{"compound": "NaZrPO₅", "space_group": "C2/c", "system": "+1.2% biaxial strain parallel to (001)", "method": "DFT-PBEsol", "calculated minimum vertical band gap [eV]": 4.093}
{"compound": "ScI₃ (scandium triiodide)", "space_group": "P6₃/m", "method": "PBEsol+U", "remark": "without LO-TO splitting", "highest Γ-point phonon frequency [cm⁻¹]": 237}
{"compound": "Ta₂Mn₃Al", "space_group": "Cmmm", "system": "+1.2% biaxial strain parallel to (001)", "method": "DFT (r2SCAN)", "electronic density of states near the Fermi level (within about 0.2 eV) [states/eV per atom]": 0.473, "near-E_F spin polarization [%]": -82.84, "largest atomic spin magnetic moment [μB]": 1.109}
{"compound": "Sm₄SbSe₃", "space_group": "I4/mmm", "system": "-2% biaxial strain parallel to (001)", "method": "DFT (r2SCAN)", "remark": "doubtful: the run may have ended in a false, metastable or unconverged electronic or spin state", "volume [Å³/atom]": 28.9}
{"compound": "Ti2SiMoC4", "space_group": "P3m1", "method": "MACE-MPA-0 (machine-learned potential)", "shear modulus (VRH average) [GPa]": 55.54, "E_VRH [GPa]": 148.5, "second-order elastic constant C11 [GPa]": 243.3, "second-order elastic constant C12 [GPa]": 130.1, "second-order elastic constant C13 [GPa]": 91.94, "second-order elastic constant C33 [GPa]": 253.2}
{"compound": "C₄H₄GaI₃N₂", "space_group": "P1̄", "system": "pressure: 6 GPa", "method": "PET-MAD-S 1.6+D3(BJ) (machine-learned potential)", "remark": "without LO-TO splitting", "highest Γ-point phonon frequency [cm⁻¹]": 3238}
{"compound": "HfFe₂Al", "space_group": "Pm3̄m", "method": "PET-OMat-S (machine-learned potential)", "polycrystalline shear wave velocity [km s⁻¹]": 2.928, "θ_D^el [K]": 405.6}
{"compound": "C18H8B2N4O4", "space_group": "P-1", "system": "at 3 GPa", "experiment": "C18H8B2N4O4 (P-1) at ambient pressure: volume = 11.64 Å³/atom (173 K, diffraction)", "method": "HSE06+D3(BJ)", "volume [Å³/atom]": 9.6}